Simulation summary

r2SCAN+rVV10 gives KRh2P2 (#139) a net magnetization of 0.00 μB/atom. HSE06 hybrid DFT predicts that CsTl2GaF6 (#216) has a net magnetization of 0.00 μB/atom. DFT (PBE) gives Heusler Ni2TaAl a net magnetization of 0.00 μB/atom. r2SCAN meta-GGA predicts that Li5AlS4 (P21/m) has a net magnetization of 0.00 μB/atom. r2SCAN meta-GGA gives Ir2Al3Si (#8) a net magnetization of 0.00 μB/atom. HSE06+D3 predicts that Hf2S (#194) has a net magnetization of 0.00 μB/atom. r2SCAN meta-GGA gives Sc2Nb2C3S (#194) a net magnetization of 0.00 μB/atom. r2SCAN+U predicts that MnGaAlO4 (#74) has a net magnetization of 0.00 μB/atom. r2SCAN meta-GGA predicts that Nb2VOs3 (P63/mmc) has a net magnetization of 0.00 μB/atom. DFT (PBEsol) predicts that V2N (#58) has a net magnetization of 0.00 μB/atom. r2SCAN meta-GGA predicts that Li3Ni4P4 (#139) has a net magnetization of 0.00 μB/atom. r2SCAN meta-GGA predicts that Li4Mg4Sn3 (P-3m1) has a net magnetization of 0.00 μB/atom. r2SCAN meta-GGA predicts that Ca5Sn3 (#140) has a net magnetization of 0.07 μB/atom. r2SCAN meta-GGA predicts that Sr2CuTiO5 (#123) has a net magnetization of 0.00 μB/atom. HSE06 hybrid DFT predicts that MgZnSi (#216) has a net magnetization of 0.00 μB/atom. r2SCAN+U gives MgNiTc2O6 (#146) a net magnetization of 0.20 μB/atom. r2SCAN meta-GGA gives Ni3B4 (Immm) a net magnetization of 0.07 μB/atom. r2SCAN meta-GGA predicts that ZrPd2Si2 (#139) has a net magnetization of 0.00 μB/atom. r2SCAN+rVV10 gives Rb2AgNbS4 (Pccm) a net magnetization of 0.00 μB/atom. r2SCAN meta-GGA predicts that antiperovskite Mn4N (#221) has a net magnetization of 1.16 μB/atom. When it is measured, the saturation moment per atom is 0.228 μB (powder, 77 K, Faraday balance). r2SCAN+rVV10 predicts that CsSrBr3 (#62) has a net magnetization of 0.00 μB/atom. DFT (PBE) predicts that SmPt2O4 (#88) (remark: 4f moments left out) has a net magnetization of 0.00 μB/atom. r2SCAN meta-GGA predicts that LiYbAlF6 (P-31c) has a net magnetization of 0.00 μB/atom. r2SCAN+U gives K2Fe2Sn3O10 (R3) a net magnetization of 0.00 μB/atom.